Q: What does HSE06+D3 give for ZnSe?
A: The V/N is 22.2 A^3/atom.
Measurements on ZnSe (F-43m) find a volume of 22.76 Å³/atom (diffraction).